Simulation summary

Task: estimate the HSE06+D3 result for Bi12SiO20 [I23].
Answer: lattice parameter along the a axis 9.992 Å
When it is measured, a = 10.103 Å (single crystal).

Task: estimate the HSEsol result for Ag7PbP3S12 [P2_1/c] (remark: it relaxed far from the starting structure).
Answer: lattice parameter along the a axis 10.738 Å, cell parameter along the b axis 9.918 Å, lattice parameter c 21.166 Å and lattice parameter β 119.05 °

Q: What does r²SCAN+D3 give for Heusler Mn2VGa [Fm-3m]?
A: The lattice parameter along the a axis is 6.009 Å.
Experiment gives it a = 5.895 Å (polycrystal, 295 K, neutron diffraction).

Task: estimate the HSE06+D3 result for Cs2ZnGe3S8 [P2_1/c] (remark: it relaxed far from the starting structure).
Answer: lattice parameter along the a axis 7.214 Å, cell parameter along the b axis 16.827 Å, lattice parameter c 14.869 Å and lattice parameter β 125.56 °

Q: What does GGA-PBEsol give for B2 nickel monoaluminide?
A: The lattice parameter along the a axis is 2.863 Å.
Measurements on it find a = 2.887 Å (B2).

Q: What does r²SCAN0 give for chalcopyrite TlCuSe2?
A: The lattice parameter along the a axis is 5.851 Å and the lattice parameter c is 11.807 Å.
In the lab, TlCuSe2 (I-42d) shows a = 5.844, c = 11.65 Å (chalcopyrite, L.T., 298 K).

Task: estimate the r²SCAN result for NaB3O5 [P21/c].
Answer: lattice parameter along the a axis 8.910 Å, cell parameter along the b axis 11.080 Å, lattice parameter c 12.049 Å and lattice parameter β 90.34 °

Task: estimate the OFR2 result for Heusler Pd2ZrAl [Fm-3m].
Answer: lattice parameter along the a axis 6.396 Å
Measurements on it find a = 6.39 Å (L2_1, polycrystal, powder XRD Rietveld).

Task: estimate the r²SCAN+rVV10 result for KB3O5 [P21/c].
Answer: lattice parameter along the a axis 9.187 Å, cell parameter along the b axis 6.615 Å, lattice parameter c 21.006 Å and lattice parameter β 94.72 °

Q: What does r²SCANh give for BaEr2ZnO5 [Pnma]?
A: The lattice parameter along the a axis is 12.203 Å, the cell parameter along the b axis is 5.651 Å and the lattice parameter c is 6.985 Å.
As measured, it has a = 12.262, b = 5.681, c = 7.032 Å (diffraction, on the paper's own axes).

Q: What does LAK give for Na2In2SiS6 [Cc]?
A: The lattice parameter along the a axis is 12.171 Å, the cell parameter along the b axis is 7.793 Å, the lattice parameter c is 12.436 Å and the lattice parameter β is 109.00 °.

Q: What does r²SCANh give for L10 FePt [P4/mmm]?
A: The lattice parameter along the a axis is 2.736 Å and the lattice parameter c is 3.726 Å.
Experiment gives it a = 2.719, c = 3.722 Å (ordered FePt, small tetragonal cell).